At the r2SCAN level, La$_{3}$AlO$_{6}$ [Cm, No. 8] shows a V/N of 14.5 A^3/atom.
At the r2SCAN level, IrAl3 [R-3m] (-0.8% uniaxial strain along [1-100]) shows a V/N of 15.0 A^3/atom.
At the SevenNet-l3i5+D3(BJ) (machine-learned potential) level, SnZnO2 [P4mm] shows a V/N of 16.4 A^3/atom.
According to revPBE, hexagonal WSi$_{2}$ [P6$_{2}$22, No. 180] has a V/N of 13.7 A^3/atom. Experiment gives WSi2 (I4/mmm) a volume of 13.48 Å³/atom (diffraction).